{"compound": "W2IrPt", "space_group": "Cmmm", "method": "OFR2", "D(E) averaged from about 0.2 eV below to about 0.2 eV above E_F [states/eV per atom]": 0.583, "avg. Fermi velocity v_F [10⁵ m/s]": 4.833, "ΔE (vs. Pmm2 phase) [meV/atom]": 55.02}
{"compound": "Ti2PtPdGa2", "space_group": "P-6m2", "system": "at 12 gigapascals", "method": "HSE06", "D(E) averaged from about 0.2 eV below to about 0.2 eV above E_F [states/eV per atom]": 0.385}
{"compound": "Ti3Pt4", "space_group": "I4/mmm", "method": "HSEsol", "D(E) averaged from about 0.2 eV below to about 0.2 eV above E_F [states/eV per atom]": 0.490}
{"compound": "L10 FePt", "space_group": "P4/mmm", "system": "at 12 GPa", "method": "PBEsol", "D(E) averaged from about 0.2 eV below to about 0.2 eV above E_F [states/eV per atom]": 0.638, "avg. Fermi velocity v_F [10⁵ m/s]": 5.131, "spin polarization P close to the Fermi level [%]": -23.07, "maximum spin magnetic moment on a single atom [Bohr magnetons]": 2.814, "measured": "FePt (P4/mmm): ordered moment 2.8 μB (for Fe, by neutron diffraction, on a bulk sample)"}
{"compound": "MnRh2Ga", "space_group": "Fm-3m", "system": "-0.75% [001] uniaxial strain", "method": "LDA+SOC", "D(E) averaged from about 0.2 eV below to about 0.2 eV above E_F [states/eV per atom]": 0.614, "maximum spin magnetic moment on a single atom [Bohr magnetons]": 3.280, "maximum absolute site-resolved orbital moment m_orb [Bohr magnetons]": 0.037}
{"compound": "Rh2Al3", "space_group": "P-3m1", "method": "PBEsol", "D(E) averaged from about 0.2 eV below to about 0.2 eV above E_F [states/eV per atom]": 0.574}
{"compound": "TiNiAl2", "space_group": "Cmcm", "system": "same cell size and shape as ScNiAl2", "method": "LDA", "D(E) averaged from about 0.2 eV below to about 0.2 eV above E_F [states/eV per atom]": 0.694}
{"compound": "Ni2CuSn", "space_group": "I4/mmm", "system": "under biaxial strain of +2% in the (001) plane", "method": "WC", "D(E) averaged from about 0.2 eV below to about 0.2 eV above E_F [states/eV per atom]": 0.613, "avg. Fermi velocity v_F [10⁵ m/s]": 5.081}
{"compound": "Ta3Mo4", "space_group": "R3m", "method": "TM", "D(E) averaged from about 0.2 eV below to about 0.2 eV above E_F [states/eV per atom]": 0.525}
{"compound": "Tl4SbPBi2", "space_group": "I-4", "method": "HSE06", "D(E) averaged from about 0.2 eV below to about 0.2 eV above E_F [states/eV per atom]": 0.078}
{"compound": "Ru3Pt2Ni", "space_group": "P4/mmm", "method": "HSE06", "D(E) averaged from about 0.2 eV below to about 0.2 eV above E_F [states/eV per atom]": 0.883}
{"compound": "ScMnAsO", "space_group": "P4/nmm", "system": "under biaxial strain of -0.5% in the (001) plane", "method": "HSE06", "D(E) averaged from about 0.2 eV below to about 0.2 eV above E_F [states/eV per atom]": 0.142, "spin polarization P close to the Fermi level [%]": 14.00, "maximum spin magnetic moment on a single atom [Bohr magnetons]": 4.385}
{"compound": "α-TiAu", "system": "+2.4% [001] uniaxial strain", "method": "r2SCAN", "D(E) averaged from about 0.2 eV below to about 0.2 eV above E_F [states/eV per atom]": 0.494, "avg. Fermi velocity v_F [10⁵ m/s]": 4.550, "energy relative to the unstrained structure [meV/atom]": 3.321, "uniaxial stress (+ tensile, − compressive) [GPa]": 2.519}
{"compound": "Pt3TeS3Se2", "space_group": "P3m1", "method": "LDA", "D(E) averaged from about 0.2 eV below to about 0.2 eV above E_F [states/eV per atom]": 0.203}
{"compound": "Zr2NbC2", "space_group": "C2/c", "system": "same cell size and shape as Ta2NbC2", "method": "PBEsol", "D(E) averaged from about 0.2 eV below to about 0.2 eV above E_F [states/eV per atom]": 0.486}
{"compound": "PtSiP2", "space_group": "P-4m2", "method": "HISS", "D(E) averaged from about 0.2 eV below to about 0.2 eV above E_F [states/eV per atom]": 0.201, "avg. Fermi velocity v_F [10⁵ m/s]": 7.723}